Calculated properties

orthorhombic TmCaNaS<sub>3</sub> [Imm2, orthorhombic] by HSE (remark: 4f levels left out) -> calculated E<sub>g</sub> 3.01 eV
rhombohedral Bi<sub>2</sub>CaNa<sub>4</sub> [R-3m, rhombohedral] by G0W0 with spin-orbit coupling -> calculated E<sub>g</sub> 0.60 eV
monoclinic In<sub>14</sub>O<sub>15</sub> [Cm, monoclinic] by r2SCANh -> calculated E<sub>g</sub> 1.97 eV
orthorhombic ZnCdP<sub>4</sub> [C222<sub>1</sub>, orthorhombic] by HSEsol -> calculated E<sub>g</sub> 0.22 eV
triclinic Nb<sub>3</sub>TaNi<sub>4</sub>Sb<sub>4</sub>O<sub>24</sub> [P1, triclinic] by r2SCAN+U -> calculated E<sub>g</sub> 1.33 eV
orthorhombic Sr<sub>5</sub>As<sub>4</sub> [Cmce, orthorhombic] by r2SCAN+rVV10 -> calculated E<sub>g</sub> 0.67 eV
tetragonal Nb<sub>2</sub>TaO<sub>6</sub> [P4<sub>2</sub>/mnm, tetragonal] by r²SCAN -> calculated E<sub>g</sub> 0.00 eV
orthorhombic Ga<sub>2</sub>MnGeN<sub>4</sub> [Pmn2<sub>1</sub>, orthorhombic] by HSE -> calculated E<sub>g</sub> 2.63 eV
rhombohedral LiGe<sub>3</sub>As<sub>3</sub> [R3m, rhombohedral] by r2SCAN+rVV10 -> calculated E<sub>g</sub> 0.00 eV
FeSi-type osmium monosilicide by HSE -> calculated E<sub>g</sub> 1.14 eV [lab value: band gap 0.34 eV (cubic FeSi type, 300 K)]
GeSi3 [Pna21] by DD-r2SCANH with spin-orbit coupling -> calculated E<sub>g</sub> 0.90 eV
orthorhombic Al<sub>6</sub>OsRu<sub>2</sub> [C222, orthorhombic] by HSE -> calculated E<sub>g</sub> 0.83 eV
orthorhombic TaTiRbO<sub>5</sub> [Pnma, orthorhombic] by HSE06+D3 -> calculated E<sub>g</sub> 4.85 eV
NiPtS2Br2 [P-3m1] by r2SCAN+rVV10 -> calculated E<sub>g</sub> 1.44 eV
kesterite copper zinc silicon sulfide by HSE -> calculated E<sub>g</sub> 2.98 eV [lab value: Cu2ZnSiS4 (orthorhombic, wurtzite-derived, Pmn21): band gap 3.04 eV]
monoclinic actinium oxide (Ac<sub>2</sub>O<sub>3</sub>) [C2/m, monoclinic] by HSE -> calculated E<sub>g</sub> 4.67 eV
Ti4C3 [R-3m] by GGA-PBEsol -> calculated E<sub>g</sub> 0.00 eV
K3AgAl4O8 [P21/c] by HSE -> calculated E<sub>g</sub> 3.86 eV
Be2SnAs6 [C2/m] by HSE -> calculated E<sub>g</sub> 0.49 eV
magnesite (magnesium carbonate) by HSE -> calculated E<sub>g</sub> 7.09 eV
monoclinic Sn<sub>9</sub>PbO<sub>20</sub> [P2/m, monoclinic] by HSE -> calculated E<sub>g</sub> 2.47 eV
ScTiSbO6 [P42nm] by HSE -> calculated E<sub>g</sub> 3.69 eV
orthorhombic BaTlAsO<sub>4</sub> [Pnma, orthorhombic] by HSE -> calculated E<sub>g</sub> 4.93 eV
orthorhombic magnesium tin nitride (MgSnN<sub>2</sub>) [Cmmm, orthorhombic] by HSE -> calculated E<sub>g</sub> 1.99 eV [lab value: MgSnN2 (alloy, Fm-3m): band gap 2.3 eV]
cubic AlBeB<sub>3</sub>O<sub>7</sub> [P-43m, cubic] by HSE -> calculated E<sub>g</sub> 9.30 eV
rhombohedral ZrPb<sub>2</sub>GeO<sub>6</sub> [R3m, rhombohedral] by DD-RSH-CAM with spin-orbit coupling -> calculated E<sub>g</sub> 4.03 eV
LiBeN [P21/c] by HSE -> calculated E<sub>g</sub> 4.02 eV
rhombohedral SnF<sub>3</sub> [R-3, rhombohedral] by HSE -> calculated E<sub>g</sub> 5.45 eV
monoclinic Sn<sub>2</sub>CaLi<sub>4</sub>Ge<sub>2</sub>Te<sub>7</sub> [C2/m, monoclinic] by r2SCANh -> calculated E<sub>g</sub> 1.43 eV
SbNOF6 [P21] by r2SCAN+rVV10 -> calculated E<sub>g</sub> 3.30 eV
monoclinic Zn<sub>2</sub>YbSrO<sub>4</sub> [P2<sub>1</sub>/c, monoclinic] by r²SCAN -> calculated E<sub>g</sub> 0.00 eV
hexagonal Mo<sub>3</sub>HgTe<sub>2</sub>Se<sub>4</sub> [P-6m2, hexagonal] by r2SCAN+rVV10 -> calculated E<sub>g</sub> 0.70 eV